DFT results

Within SevenNet-l3i5 (machine-learned potential), La<sub>2</sub>RuAlO<sub>6</sub> (space group No. 123) is found to have a shear modulus (VRH average) of 57.95 GPa, a Hill Young's modulus E<sub>H</sub> of 157.8 GPa, an elastic constant C<sub>11</sub> of 247.6 GPa, an elastic constant C<sub>12</sub> of 146.3 GPa, an elastic constant C<sub>13</sub> of 151.3 GPa and an elastic constant C<sub>33</sub> of 334.1 GPa.
zincblende GaAs (space group No. 216) was studied in DFT (PBE), where its shear modulus (VRH average) equals 39.66 GPa, its Hill Young's modulus E<sub>H</sub> equals 98.13 GPa, its elastic constant C<sub>11</sub> equals 99.56 GPa, its elastic constant C<sub>12</sub> equals 43.51 GPa, its elastic constant C<sub>44</sub> equals 50.05 GPa and its Voigt-Reuss-Hill Poisson ratio ν<sub>VRH</sub> equals 0.237. Experiment gives GaAs (F-43m) a shear modulus of 46.6 GPa, a Young's modulus of 120.4 GPa (zincblende, isotropic polycrystal average), a C11 of 118.1 GPa (zincblende, single crystal, pure), a C12 of 56.6 GPa (298 K), a C44 of 59.4 GPa (zincblende, single crystal, pure) and a Poisson's ratio of 0.24.
wurtzite CuCl was studied in DFT (PBEsol), where its shear modulus (VRH average) equals 11.11 GPa, its Hill Young's modulus E<sub>H</sub> equals 31.44 GPa, its elastic constant C<sub>44</sub> equals 10.25 GPa, its S-wave velocity of the polycrystalline material equals 1.584 km s⁻¹ and its elastic-constant Debye temperature T<sub>D</sub> equals 202.1 K. In the lab, CuCl (F-43m) shows a shear modulus of 8.9 GPa and a Young's modulus of 24.8 GPa. In the lab, CuCl (sphalerite, F-43m) shows a Debye temperature of 240 K (300 K). In the lab, CuCl (zincblende, F-43m) shows a transverse speed of sound of 1.456 km/s (Hill average from single-crystal stiffnesses, ultrasonic pulse).
Within DFT (PBEsol), chalcopyrite CdSnP2 (space group I-42d) (on the lattice of CdSnAs2) is found to have a shear modulus (VRH average) of 27.86 GPa, a Hill Young's modulus E<sub>H</sub> of 66.74 GPa, an elastic constant C<sub>11</sub> of 62.94 GPa, an elastic constant C<sub>12</sub> of 23.17 GPa, an elastic constant C<sub>13</sub> of 24.13 GPa and an elastic constant C<sub>33</sub> of 62.65 GPa.
Sr<sub>2</sub>AlNbO<sub>6</sub> (space group No. 123) was studied in DFT (PBEsol), where its shear modulus (VRH average) equals 114.4 GPa, its Hill Young's modulus E<sub>H</sub> equals 282.3 GPa, its elastic constant C<sub>11</sub> equals 358.8 GPa, its elastic constant C<sub>12</sub> equals 96.71 GPa and its elastic constant C<sub>13</sub> equals 99.83 GPa.
Fe<sub>2</sub>PtNi (space group No. 47) was studied in SevenNet-0 (machine-learned potential), where its shear modulus (VRH average) equals 61.36 GPa, its Hill Young's modulus E<sub>H</sub> equals 159.2 GPa, its Voigt-Reuss-Hill Poisson ratio ν<sub>VRH</sub> equals 0.297, its longitudinal sound speed in the polycrystalline material equals 4.149 km s⁻¹, its S-wave velocity of the polycrystalline material equals 2.228 km s⁻¹ and its elastic-constant Debye temperature T<sub>D</sub> equals 321.1 K.
Within DFT-LDA, wurtzite GaP (space group No. 186) is found to have a shear modulus (VRH average) of 52.26 GPa, a Hill Young's modulus E<sub>H</sub> of 131.8 GPa, an elastic constant C<sub>11</sub> of 168.7 GPa, an elastic constant C<sub>12</sub> of 61.34 GPa and an elastic constant C<sub>13</sub> of 43.21 GPa. In the lab, GaP (F-43m) shows a shear modulus of 56.5 GPa. In the lab, GaP (zincblende, F-43m) shows a Young's modulus of 142.9 GPa (isotropic polycrystal average).
B2 NiMn was studied in SevenNet-l3i5 (machine-learned potential), where its shear modulus (VRH average) equals 63.99 GPa, its Hill Young's modulus E<sub>H</sub> equals 170.3 GPa, its elastic constant C<sub>11</sub> equals 206.5 GPa, its elastic constant C<sub>12</sub> equals 148.0 GPa, its elastic constant C<sub>44</sub> equals 107.2 GPa and its Voigt-Reuss-Hill Poisson ratio ν<sub>VRH</sub> equals 0.331.